Calculated properties

Formula	Symmetry	System	Method	Remark	Result	measured
MoSeTe	R3m, rhombohedral	-	PBE0@PBE	-	calculated lowest direct bandgap 2.638 eV	-
wurtzite cadmium telluride	P6₃mc, hexagonal	-	GGA-PBEsol	-	lattice parameter a 4.569 Å; cell parameter along the c axis 7.495 Å; ρ 5.884 g/cc; mean nearest-neighbour distance 2.801 Å	a = 4.57, c = 7.47 Å, density = 5.9 g/cm³ (wurtzite, 300 K)
Co₃NiFe₈	Pm-3m, cubic	-	GGA-PBEsol	-	magnetic moment 2.24 μ_B/atom	-
AuGaGeSe₄	I-4, tetragonal	-	GGA-PBE	doubtful	average electronic part of the relative permittivity 11.68	-
MoNi₂	I4/mmm, tetragonal	-	PET-OMat-S (machine-learned potential)	-	atomic volume 12.4 A^3/atom	-
vacancy-ordered double perovskite cesium hexachlorostannate	-	biaxial ε∥ = -1.5%, (001) plane	HSE06@PBE	-	calculated band gap Eg 3.94 eV	unstrained Cs2SnCl6 (Fm-3m): optical gap = 4.39 eV (powder, UV-vis absorption edge)
WMoSe4	-	sheet	SevenNet-l3i5 (machine-learned potential)	-	formation enthalpy -0.53 eV atom⁻¹	-
PbZn₂PSb	P4mm, tetragonal	at p = 3 GPa	GGA-PBE	-	DOS near EF (about ±0.2 eV) 0.409 states/eV per atom	-
SnGeSeTe	R3m	+0.5% biaxial strain in the (11-20) plane	GGA-PBE	-	strain-induced change in total energy 0.223 meV per atom; mean in-plane stress σ∥ (positive = tensile) 0.330 GPa	-
aluminum monoxycarbide	P-6m2, hexagonal	at p = 9 GPa	DFT-LDA	-	atomic volume 9.7 A^3/atom	-
Cs2SnBr6	Fm-3m	on the lattice of Cs2SnI6	rVV10	without LO-TO splitting	highest optical phonon frequency at Γ 181 cm^-1	-
gallium selenide	-	nanosheet	PBE0@PBE	-	calculated band gap Eg 3.28 eV	-
strontium zinc oxide	Pnma, orthorhombic	-	GGA-PBE	doubtful	hole effective mass mh* harmonically averaged over directions 1.202 m_e	-
TaN	P63/mmc	-	optB86b-vdW	-	formation enthalpy -1.14 eV atom⁻¹	TaN (phase not stated): formation enthalpy = -58.2 kcal/mol (298 K)
TiPt₂NiSi₄	Pm, monoclinic	-	GGA-PBE	-	atomic volume 14.9 A^3/atom	-
TaNi2	I4/mmm	-	EAM (force field)	doubtful: it relaxed to a cell whose proportions differ from the given one's by over 8%; without LO-TO splitting	highest optical phonon frequency at Γ 245 cm^-1	-
SrPbY4O8	Amm2	-	MACE-MPA-0 (machine-learned potential)	-	atomic volume 15.6 A^3/atom	-
SiGe₃	P-6m2, hexagonal	uniaxially strained by -1% along [1-100]	GGA-PBEsol	-	lattice parameter a 3.940 Å; cell parameter along the c axis 13.04 Å; ρ 4.633 g/cc; mean nearest-neighbour distance 2.411 Å; shortest Ge nearest-neighbour distance 2.412 Å; first-shell Ge bond distance (max.) 2.470 Å	-
In4GaSb5	Imm2	-1.2% uniaxial strain along [001]	PET-OMAD-S (machine-learned potential)	-	strain-induced change in total energy 0.592 meV per atom; uniaxial normal stress (compression negative) -0.446 GPa	-
Mo4S5Se3	P3m1	+1% biaxial strain in the (0001) plane	rev-vdW-DF2	-	atomic volume 19.1 A^3/atom	-
PtPd2NiSi4	Pm	+1.6% biaxial strain in the (100) plane	PET-OMat-S (machine-learned potential)	-	atomic volume 14.6 A^3/atom	-
LaCo₅	P6/mmm, hexagonal	at the lattice parameters of LaPt₅	GGA-PBEsol	-	spin polarisation of the electronic states near the Fermi level -82.34 %; max. atomic spin moment ms 1.819 μ_B	-
Sn₂GeSi	P-4m2, tetragonal	at p = 6 GPa	GGA-PBEsol	-	lattice parameter a 4.162 Å; cell parameter along the c axis 5.868 Å; ρ 5.524 g/cc; mean nearest-neighbour distance 2.539 Å; shortest Sn nearest-neighbour distance 2.531 Å; first-shell Sn bond distance (max.) 2.561 Å	-
Na₂V₃Cl₈	R-3m, rhombohedral	-	GGA-PBEsol	not the ground state	atomic volume 22.1 A^3/atom	-
GaAlNAs	P3m1, trigonal	uniaxially strained by +1.2% along [11-20]	GGA-PBEsol	-	lattice parameter a 3.517 Å; cell parameter along the c axis 5.974 Å; ρ 4.776 g/cc; mean nearest-neighbour distance 2.081 Å; shortest Ga nearest-neighbour distance 1.969 Å; first-shell Ga bond distance (max.) 1.969 Å	-
InAlN₂	P3m1, trigonal	uniaxially strained by +1.5% along [0001]	DFT-LDA	-	calculated band gap Eg 0.60 eV	Al0.5In0.5N (alloy, wurtzite, P63mc): optical gap = 2.56 eV (film, sputtered on sapphire, degenerate n-type 10^20-10^21 cm-3, Burstein-Moss shifted)
PZT 50/50	I4mm, tetragonal	-	GGA-PBE	-	lowest Γ-point phonon frequency excluding acoustic modes (imaginary reported as negative) 20.61 cm^-1	-
W₂S₃Te	Imm2, orthorhombic	biaxial ε∥ = +0.8%, (010) plane	PBE+D3(BJ)	-	first-shell S bond distance (max.) 2.431 Å; perpendicular strain ε⊥ along the (010) normal -0.295 %	-
Ga₂Al₂SnO₈	C2/m, monoclinic	biaxial ε∥ = +2%, (100) plane	HSE06 hybrid DFT	-	calculated lowest direct bandgap 4.573 eV	-
rock salt cesium chloride	-	-	PBE+D3	without LO-TO splitting	highest optical phonon frequency at Γ 84 cm^-1	CsCl (Pm-3m): highest zone-centre phonon = 101 cm⁻¹ (film, far-infrared transmission)
beta-tin	-	at p = 2 GPa	PET-OMat-S (machine-learned potential)	-	atomic volume 27.3 A^3/atom	Sn (I41/amd) at ambient pressure: volume = 27.06 Å³/atom (298 K, diffraction)
SnSSe	-	nanosheet, ΔL/L0 = +1.5% along the in-plane direction orthogonal to a shortest lattice vector, other dimensions clamped	PBEsol+D3(BJ)	doubtful	electron affinity χ 5.58 eV	-